Computed values

Experiment gives bulk HfO2 (monoclinic, P21/c) a smallest direct gap of 5.61 eV (powder, 300 K, diffuse reflectance). With GW (G0W0@PBEsol), we obtain for the (010) surface of orthorhombic-I HfO2 [Pbca] (10.0 Å film) a calculated direct gap E_g,dir of 5.769 eV.

Calculations on a nanosheet of orthorhombic Si2Se [Cmcm] (3 layers) with r2SCAN+rVV10 yield a VBM depth below vacuum of 4.78 eV.

Calculations on tetragonal Mg4K2Cs2Sb3As [I4mm] with PBEsol (remark: doubtful) yield an average high-frequency dielectric constant of 7.746 and a n_∞ (orientational average) of 2.783.

Measurements on SnO (P4/nmm) find an electron affinity of 3.8 eV (printed film about 4 nm thick, UPS). Calculations on the (010) facet of orthorhombic SnO [P212121] (5.4 Å film) with r2SCAN yield a conduction band minimum below the vacuum level of 3.28 eV.

With r2SCAN, we obtain for the (100) facet of orthorhombic CoCr5 [Cmmm] (7.9 Å film) (remark: doubtful) a workfunction of 4.80 eV.

Calculations on antimony incorporated on the tellurium sublattice (next to 2 Nb and 1 V) in a sheet of VNb3Te8 (12.5% Sb) with LDA (remark: not the ground state) yield a near-Fermi-level density of states (DOS, window half-width ≈ 0.4 eV) of 0.704 states/eV per atom, a near-E_F spin polarization of 3.98 %, a cell spin magnetic moment of 1.913 μ_B and a largest local magnetic moment (spin contribution) of 1.148 μ_B.

Calculations on Te substituting for S (site 2 of 2) in a sheet of ZrS2I2 (1 in 12) with HISS yield a VBM depth below vacuum of 6.75 eV.

With HSE06, we obtain for a (010) film of PbO2 (about 15 Å thick, with Se for the outermost O) a workfunction of 5.64 eV.